Task: estimate the GGA-PBEsol result for Ta₄TiWMo₁₀ in Cmmm, no. 65.
Answer: volume 15.8 Å³ per atom

Q: What does HSE give for Ba₂AuO₂Cl in R-3m, no. 166?
A: The volume is 26.1 Å³ per atom.

Task: estimate the GGA-PBEsol result for Li₂RaGeSe₄ in I-42m, no. 121.
Answer: volume 26.0 Å³ per atom

Task: estimate the GGA-PBEsol result for Sn₇GeSi₆C₂ in Pm, no. 6.
Answer: volume 23.4 Å³ per atom

Q: What does SevenNet-l3i5 (machine-learned potential) give for LaAu in Pnma?
A: The volume is 28.1 Å³ per atom.

Task: estimate the LDA result for BaSrMgH6 in P3m1.
Answer: volume 12.3 Å³ per atom

Q: What does HSE give for hcp Ag?
A: The volume is 17.8 Å³ per atom.
Experiment gives Ag (P63/mmc) a volume of 17.81 Å³/atom (diffraction).

Q: What does r²SCAN give for AgZn₂GaTe₄ in Pm, no. 6?
A: The volume is 29.8 Å³ per atom.

Task: estimate the GGA-PBEsol result for TiNb2Mo6 in P-1.
Answer: volume 15.7 Å³ per atom

Q: What does r²SCAN give for Sn₂GeSi in C2/m, no. 12?
A: The volume is 28.0 Å³ per atom.

Task: estimate the SevenNet-l3i5 (machine-learned potential) result for LaRh2P2 in P4/nmm.
Answer: volume 17.2 Å³ per atom

Task: estimate the r²SCAN result for Co₃Zn in P-6m2, no. 187.
Answer: volume 11.3 Å³ per atom

Q: What does GAM give for Fr₂ThI₆ in P-3m1, no. 164?
A: The volume is 53.3 Å³ per atom.

Task: estimate the HSE result for ScBiO4 in P2/c.
Answer: volume 12.5 Å³ per atom

Q: What does r²SCAN give for MgPbTeSe in P-1, no. 2?
A: The volume is 27.6 Å³ per atom.

Task: estimate the SevenNet-0 (machine-learned potential) result for Y₂CoRh₃B₄C₂ in C222, no. 21.
Answer: volume 12.1 Å³ per atom

Task: estimate the GGA-PBEsol result for InAl₄Sb₅ in I-4m2, no. 119.
Answer: volume 30.2 Å³ per atom

Q: What does r²SCAN+D3(BJ)-ATM give for VOF in P41212?
A: The volume is 10.8 Å³ per atom.

Q: What does optPBE-vdW give for LaZn₂GeN in Cmcm, no. 63?
A: The volume is 17.5 Å³ per atom.

Q: What does PET-OMat-S (machine-learned potential) give for HfZr₅Au₂N₂ in I4/mmm, no. 139?
A: The volume is 17.6 Å³ per atom.

Task: estimate the GGA-PBEsol result for Pt₂Ag in I4₁/amd, no. 141.
Answer: volume 16.7 Å³ per atom

Q: What does PET-OMat-S (machine-learned potential) give for SrCuBi in Cmcm, no. 63?
A: The volume is 28.3 Å³ per atom.

Task: estimate the rev-vdW-DF2 result for Pt₂Co₃Cu₃ in C222, no. 21.
Answer: volume 12.4 Å³ per atom

Task: estimate the GGA-PBEsol result for SiGe₃ in I-42d, no. 122.
Answer: volume 22.0 Å³ per atom